Computed values

Within r²SCAN, Ta₄NiSi in P4/mcc is found to have a heat of formation of -0.44 eV/atom.
CeAlSi₂ in P-3m1 was studied in r²SCAN, where its heat of formation equals -0.53 eV/atom.
Within r²SCAN, Nb₄NiGe in P4/mcc is found to have a heat of formation of -0.30 eV/atom.
Within r²SCAN, antiperovskite Ce₃AlN is found to have a heat of formation of -0.88 eV/atom.
RhH2 in Fm-3m was studied in r²SCAN, where its heat of formation equals 0.00 eV/atom.
Within r²SCAN+rVV10, sodium hexafluorostannate in P4₂/mnm is found to have a heat of formation of -2.97 eV/atom.
Within r²SCAN, Ba₂BiScO₆ in Fm-3m is found to have a heat of formation of -2.68 eV/atom.
Within r²SCAN, half-Heusler LiMgSb is found to have a heat of formation of -0.70 eV/atom.
Within r²SCAN, ErPtSi in Pnma is found to have a heat of formation of -1.31 eV/atom.
FeAs2 in I4/mcm (no spin) was studied in r²SCAN, where its heat of formation equals 0.31 eV/atom. Experimentally, FeAs2 (orthorhombic, Pnnm) has a formation enthalpy of -44 kJ/mol.
Within r²SCAN+rVV10, cesium lead iodide in Cmcm is found to have a heat of formation of -1.18 eV/atom. Experiment gives CsPbI3 (Pnma) a formation enthalpy of -538.9 kJ/mol (solution calorimetry in DMSO).
Within r²SCAN, FeBi2 in Pnnm (no spin) is found to have a heat of formation of 0.49 eV/atom.
Within r²SCAN, NaAgCdS₂ in P3m1 is found to have a heat of formation of -0.75 eV/atom.